Computed values

Ni3Sn (P63/mmc), +0.8% biaxial strain in the (0001) plane by PET-OMAD-S (machine-learned potential) (remark: without LO-TO splitting) => highest zone-center phonon 273 cm⁻¹
La2Se3 (C2/c) by r2SCAN (remark: without LO-TO splitting) => highest zone-center phonon 184 cm⁻¹
wolframite-type NiMoO4 (P2/c), -3% biaxial strain in the (001) plane, other dimensions held by MACE-MPA-0+D3(BJ) (machine-learned potential) (remark: not the ground state; without LO-TO splitting) => highest zone-center phonon 870 cm⁻¹; vs expt.: unstrained NiMoO4 (P2/c): highest zone-centre phonon = 852 cm⁻¹ (polycrystal, 295 K, Raman spectroscopy)
Al$_{2}$Ru (I4/mmm), uniaxial [001] strain of +2.25%, laterally clamped by N12 (remark: without LO-TO splitting) => highest zone-center phonon 429 cm⁻¹
BiCs$_{2}$YSeS$_{3}$ (Pm) by PBEsol (remark: without LO-TO splitting) => highest zone-center phonon 245 cm⁻¹
Au$_{2}$MgF$_{8}$ (C2/m), ε$_{biax}$ = -3% in the (001) plane by rVV10 (remark: without LO-TO splitting) => highest zone-center phonon 607 cm⁻¹
Cu3Au-type Ni$_{3}$Mn, uniaxial [001] strain of +2%, laterally clamped by HISS (remark: doubtful: the run may have ended in a false, metastable or unconverged electronic or spin state; without LO-TO splitting) => highest zone-center phonon 293 cm⁻¹
PdKRbBr$_{4}$ (Pmmm), under an applied pressure of 1.5 GPa by r2SCAN (remark: without LO-TO splitting) => highest zone-center phonon 251 cm⁻¹
OsThH$_{6}$ (R$\bar{3}$m), under an applied pressure of 6 GPa by PBEsol0 (remark: without LO-TO splitting) => highest zone-center phonon 2169 cm⁻¹
SnRuCoMn (Pmmm) by r2SCAN (remark: without LO-TO splitting) => highest zone-center phonon 269 cm⁻¹
TiHf$_{2}$S$_{3}$Se$_{3}$ (P3m1) by r2SCAN+D3(BJ) (remark: without LO-TO splitting) => highest zone-center phonon 333 cm⁻¹
ThCaRb$_{2}$O$_{4}$ (P2/m), (010) biaxial strain, ε$_{∥}$ = +3.6%, ε$_{⊥}$ = 0 by PBEsol (remark: without LO-TO splitting) => highest zone-center phonon 497 cm⁻¹
AlTiPt6 (P4/mmm) by HSE06 (remark: without LO-TO splitting) => highest zone-center phonon 270 cm⁻¹
MgSrS$_{2}$O$_{8}$ (R$\bar{3}$), ε$_{biax}$ = +3% in the (0001) plane by HISS (remark: without LO-TO splitting) => highest zone-center phonon 1242 cm⁻¹
SnAu$_{2}$Cu$_{3}$ (C2/m) by r2SCAN (remark: without LO-TO splitting) => highest zone-center phonon 189 cm⁻¹
Au$_{4}$Ti (I4/m), uniaxial [100] strain of +1.5%, laterally clamped by EAM (force field) (remark: without LO-TO splitting) => highest zone-center phonon 182 cm⁻¹
PdRbO$_{6}$Br (P312) by SevenNet-0+D3(BJ) (machine-learned potential) (remark: without LO-TO splitting) => highest zone-center phonon 618 cm⁻¹
GaPdSrBa (R3m), under an applied pressure of 4 GPa by PBEsol (remark: without LO-TO splitting) => highest zone-center phonon 203 cm⁻¹
In$_{2}$SbTe (P4/mmm) by PBEsol (remark: without LO-TO splitting) => highest zone-center phonon 136 cm⁻¹
CuAuAgIn2 (P3m1) by MACE-MPA-0 (machine-learned potential) (remark: without LO-TO splitting) => highest zone-center phonon 162 cm⁻¹
ZnMg$_{2}$Te$_{3}$ (Cc) by HSE06 (remark: without LO-TO splitting) => highest zone-center phonon 266 cm⁻¹
Mn2CoGa (F-43m), +1.6% biaxial strain in the (111) plane by PBEsol (remark: doubtful; without LO-TO splitting) => highest zone-center phonon 289 cm⁻¹
ZrGe$_{2}$ (Cmcm) by MACE-MPA-0 (machine-learned potential) (remark: without LO-TO splitting) => highest zone-center phonon 246 cm⁻¹
MoPt2-type Pt$_{2}$W, ε$_{biax}$ = +1% in the (001) plane by EAM (force field) (remark: without LO-TO splitting) => highest zone-center phonon 137 cm⁻¹
Zn$_{2}$LaP$_{2}$ (I4/mmm), in the unit cell of LaCu$_{2}$P$_{2}$ by PET-OMat-S (machine-learned potential) (remark: without LO-TO splitting) => highest zone-center phonon 303 cm⁻¹
MgNaRb$_{2}$F$_{6}$ (Fm$\bar{3}$m) by r2SCAN (remark: without LO-TO splitting) => highest zone-center phonon 447 cm⁻¹
NbO (Pm-3m), +1% uniaxial strain along [111], other dimensions held by PET-OMat-S (machine-learned potential) (remark: without LO-TO splitting) => highest zone-center phonon 483 cm⁻¹
BiNiIn$_{2}$AgSb (C2), under an applied pressure of 2 GPa by PBEsol (remark: without LO-TO splitting) => highest zone-center phonon 174 cm⁻¹
BaBi2Al2O7 (R32) by r2SCAN (remark: without LO-TO splitting) => highest zone-center phonon 939 cm⁻¹
K$_{2}$TeO$_{4}$ (I$\bar{4}$2m) by r2SCAN+D3(BJ)-ATM (remark: without LO-TO splitting) => highest zone-center phonon 800 cm⁻¹
Cu$_{3}$Ir$_{4}$ (R3), under an applied pressure of 10 GPa by r2SCAN (remark: without LO-TO splitting) => highest zone-center phonon 238 cm⁻¹
In$_{2}$Te (R$\bar{3}$m), under an applied pressure of 8 GPa by r2SCAN (remark: without LO-TO splitting) => highest zone-center phonon 161 cm⁻¹